DFT results

Formula	Space group	System	Method	Remark	top zone-centre optical mode [1/cm]	lab value
2H-germanium	-	+2.4% strain along the [11-20] axis, no transverse cell relaxation	AM05	without LO-TO splitting	280	unstrained Ge (4-layer polytype, P63/mmc): highest zone-centre phonon 299 cm⁻¹ (powder, Raman)
SrFe2OS2	Pmmn	-	SevenNet-0 (machine-learned potential)	without LO-TO splitting	530	-
WNb2	P-3m1	-	LDA	without LO-TO splitting	229	-
Au3TlO2	P-3m1, No. 164	-	MACE-MPA-0 (machine-learned potential)	doubtful: it relaxed to a cell whose proportions differ from the given one's by over 8%; without LO-TO splitting	542	-